Computed values

| crystal | symmetry | system | theory | remark | result | expt. |
|---|---|---|---|---|---|---|
| hexagonal Al3Ta3N8 | No. 174 | - | r²SCAN | - | calculated band gap 1.0 eV | - |
| tetragonal VMoC2 | No. 123 | on the lattice of VNbC2 | GGA-PBEsol | - | density of states within about 0.2 eV of the Fermi level 0.586 states/eV per atom; mean Fermi velocity 5.253 10⁵ m/s; shear modulus (Hill average) 179.7 GPa; Young's modulus (Hill average) 442.3 GPa; elastic constant C11 504.7 GPa; elastic constant C12 181.3 GPa | - |
| FeCuPdNi | Pmm2 | - | MACE-MPA-0 (machine-learned potential) | without LO-TO splitting | highest zone-center phonon 239 cm⁻¹ | - |
| trigonal Zr2N2S | No. 164 | - | PET-OMat-S+D3(BJ) (machine-learned potential) | - | volume 14 Å³ per atom | volume 14.43 Å³/atom (diffraction) |
| rhombohedral Ca3SbPO8 | No. 160 | on the lattice of Ca3AsPO8 | GGA-PBE | doubtful | hole mass (harmonic mean over directions) 1.918 m_e | - |
| tetragonal MnFeAs | No. 129 | +0.5% biaxial strain in the (001) plane | GGA-PBEsol | - | magnetic moment 0.0 μB per atom | - |
| Ti2CO | R-3m | +1% biaxial strain in the (11-20) plane | GGA-PBEsol | - | density of states within about 0.2 eV of the Fermi level 0.421 states/eV per atom; energy relative to the unstrained cell 2.834 meV/atom; mean in-plane stress, positive in tension 4.690 GPa | - |
| tetragonal LuSi2NbO8 | No. 119 | - | MACE-MPA-0 (machine-learned potential) | - | elastic constant C44 82.69 GPa; Poisson's ratio (Hill average) 0.306; longitudinal speed of sound in a polycrystal 7.515 km/s; transverse speed of sound in a polycrystal 3.975 km/s; elastic Debye temperature 591.9 K | - |
| rhombohedral La2Ag5Al | No. 166 | - | PW91 | - | calculated band gap 0.0 eV | - |
| alpha-Ta | - | at 2 GPa | r²SCAN | - | volume 18 Å³ per atom | Ta (Im-3m) at ambient pressure: volume 18.01 Å³/atom (diffraction) |
| monoclinic VTi3Si2Ge2 | No. 6 | -1.2% biaxial strain in the (010) plane | vdW-DF-cx | - | density of states within about 0.2 eV of the Fermi level 0.526 states/eV per atom; energy relative to the unstrained cell 3.366 meV/atom; mean in-plane stress, positive in tension -3.093 GPa | - |
| trigonal SnReSTe3 | No. 156 | - | rev-vdW-DF2 | - | density of states within about 0.2 eV of the Fermi level 0.634 states/eV per atom | - |
| orthorhombic CsAuO2 | No. 63 | - | GGA-PBE | - | calculated band gap 1.5 eV | - |
| ReTiMo2Te8 | Pmm2 | - | r²SCAN | - | density of states within about 0.4 eV of the Fermi level 0.484 states/eV per atom; spin polarisation near the Fermi level 10.05 %; largest spin moment on one atom 0.492 μB | - |
| rock-salt AlAs | No. 225 | - | GGA-PBE | - | bulk modulus 83 GPa | AlAs (F-43m): bulk modulus 77.2 GPa |
| NaCl-type LiI | - | -3% biaxial strain in the (001) plane, other dimensions held | HSE06@PBE | - | calculated band gap 5.2 eV | unstrained LiI (NaCl structure, Fm-3m): band gap 6.1 eV |
| tetragonal CdSiAs2 | No. 122 | on the lattice of ZnSiAs2 | mBJ | doubtful | electron effective mass 0.34 electron masses | - |
| orthorhombic W3Re | No. 71 | +1.6% uniaxial strain along [010], other dimensions held | GGA-PBEsol | - | density of states within about 0.2 eV of the Fermi level 0.653 states/eV per atom; mean Fermi velocity 6.138 10⁵ m/s; energy relative to the unstrained cell 5.420 meV/atom; uniaxial stress, positive in tension 8.144 GPa | - |
| trigonal CoAg2Al3 | No. 156 | -3% uniaxial strain along [1-100] | GGA-PBE | - | magnetic moment 0.1 μB per atom | - |
| trigonal W4S3Se5 | No. 156 | +2% biaxial strain in the (0001) plane | rev-vdW-DF2 | - | hole mass (harmonic mean over directions) 0.733 m_e; energy relative to the unstrained cell 11.43 meV/atom; mean in-plane stress, positive in tension 4.626 GPa | - |
| Fe3CoB4 | Pm | +1% uniaxial strain along [001] | GGA-PBE | - | lattice constant a 3.962 Å; lattice constant b 2.958 Å; lattice constant c 5.423 Å; density 7.047 g/cm³; mean distance to the nearest neighbour 1.959 Å; shortest distance from B to its first shell of neighbours 1.792 Å | - |
| trigonal Zn5HgS6 | No. 156 | - | Stillinger-Weber (force field) | without LO-TO splitting | highest zone-center phonon 465 cm⁻¹ | - |
| cubic Eu3Au3Sb4 | No. 220 | - | PBE+U | - | largest spin moment on one atom 6.720 μB | - |
| tetragonal MoSiAs | No. 129 | - | GGA-PBE | - | density 7.076 g/cm³; mean distance to the nearest neighbour 2.570 Å; lattice constant a 3.467 Å; lattice constant c 7.769 Å; mean distance from the Mo site to its 9 nearest neighbours 2.656 Å | - |
| rhombohedral Y2CN | No. 166 | - | PET-OMat-S (machine-learned potential) | - | elastic constant C44 84.45 GPa; Poisson's ratio (Hill average) 0.263; longitudinal speed of sound in a polycrystal 6.498 km/s; transverse speed of sound in a polycrystal 3.685 km/s; elastic Debye temperature 488.1 K | - |
| cubic BaZrO3 | Pm-3m | -1% uniaxial strain along [111] | RPBE | - | energy relative to the unstrained cell 1.059 meV/atom; uniaxial stress, positive in tension -2.126 GPa | - |
| tetragonal CdZnS2 | No. 115 | -1% uniaxial strain along [110] | GGA-PBE | - | calculated smallest direct gap 1.572 eV | - |
| orthorhombic Ag3Sb | No. 25 | - | GGA-PBE | - | density of states within about 0.2 eV of the Fermi level 0.282 states/eV per atom; mean Fermi velocity 9.518 10⁵ m/s | - |
| hexagonal CoCu | No. 187 | -0.8% biaxial strain in the (10-10) plane | GGA-PBE | - | lattice constant c 4.229 Å; density 8.943 g/cm³; mean distance to the nearest neighbour 2.474 Å; shortest distance from Cu to its first shell of neighbours 2.474 Å; longest distance from Cu to its first shell of neighbours 2.560 Å; strain normal to the (10-10) plane 0.649 % | - |
| orthorhombic HfNb3S4O4 | No. 65 | - | GGA-PBE | - | density of states within about 0.4 eV of the Fermi level 0.502 states/eV per atom | - |
| hexagonal MoVTe4 | No. 187 | +1.5% biaxial strain in the (0001) plane | rev-vdW-DF2 | - | volume 26 Å³ per atom | - |
| orthorhombic SrBiO2I | No. 63 | -1.5% uniaxial strain along [100], other dimensions held | GGA-PBEsol | - | hole mass (harmonic mean over directions) 1.559 m_e; energy relative to the unstrained cell 1.660 meV/atom; uniaxial stress, positive in tension -1.617 GPa | - |